DFT results

As measured, MoS1.5Se0.5 (alloy, P63/mmc) has an optical gap of 1.79 eV (1 layer, photoluminescence). We ran LDA on As_S (site 3 of 3) in ordered MoS1.5Se0.5 (space group P3m1, trigonal) (1 in 12) and found that its calculated largest Eg near the Fermi energy is 0.488 eV and its calculated ε(lowest unoccupied) − ε(highest occupied) is 0.000 eV.
Experimentally, undoped CdSiAs2 (chalcopyrite, I-42d) has a band gap of 1.6 eV (298 K). When Zn_Cd in chalcopyrite CdSiAs2 (1 in 8) is calculated with LDA, the calculated largest Eg near the Fermi energy is 0.497 eV and the calculated ε(lowest unoccupied) − ε(highest occupied) is 0.497 eV.
When Ge3N4 (space group I-43d, cubic) is calculated with HSE06, the calculated largest Eg near the Fermi energy is 3.466 eV and the calculated ε(lowest unoccupied) − ε(highest occupied) is 3.466 eV.
We ran B3LYP on N substituting for O in LiAlO2 (space group P41212) (12.5% N) (remark: doubtful) and found that its calculated largest Eg near the Fermi energy is 3.006 eV.